Calculated properties

At the rSCAN level, Ti₂Ga (I4/mmm) (remark: doubtful: it includes the strain energy of another functional's geometry) shows an enthalpy of formation of -0.40 eV/atom. In the lab, Ti2Ga (P63/mmc) shows a formation enthalpy of -117 kJ/mol (powder, 298 K, direct synthesis calorimetry).
At the HISS level, Hf₂NbTe₆ (P3̄1m) shows an electronic DOS in a window of about ±0.4 eV centered on the Fermi energy of 0.385 states/eV per atom.
At the HSE06 hybrid DFT level, ScVO4 (P2/c) shows a calculated bandgap energy of 3.35 eV. Experimentally, ScVO4 (I41/amd) has an optical gap of 3.49 eV (77 K, lowest band of the luminescence excitation spectrum).
According to HSE06+D3, Ba2SCl2 (P-3m1) has a calculated bandgap energy of 4.50 eV.
At the DFT (PBEsol) level, Ca₂Cu₂BiAs (P6̄m2) shows a softest optical mode frequency at q = 0 (negative if unstable) of -27.41 1/cm.
According to mBEEF, ScZnGaSi (Pmmm) has a V/N of 16.2 A^3/atom.
According to optB88-vdW, HfNbPd (P4/nmm) has a V/N of 18.3 A^3/atom.
According to DFT (PBEsol), BaSr₃Mg₂As₄ (Cm) (under uniaxial strain of +1.5% in the [001] direction) has a strain-induced change in total energy of 0.897 meV/atom and a σ_uniaxial (tensile > 0) of 0.665 GPa.